Within r2SCAN meta-GGA, Mn₄Ru₂TlTe₂ (space group I4/mmm) is found to have an ε_misfit on Fe(001) (best match with symmetry retained) of 1.6 %, a minimum coincidence cell area A_min on Fe(001) (misfit ≤ 2%) of 16 Å² and a lattice mismatch strain with Fe(001) at the best simple match of 1.6 %.
Within GGA-PBEsol, CsCl-type HfRh is found to have a volume of 17 Å^3/atom. When it is measured, the volume is 16.80 Å³/atom (diffraction).
Within r²SCAN+U+rVV10, Cs₂MnCl₆ (space group Fm-3m) is found to have an E_form of -1.7 eV per atom.
La₂Co₁₅Br₂ (space group P-3) was studied in GGA-PBE, where its magnetic moment equals 1.2 Bohr magnetons per atom.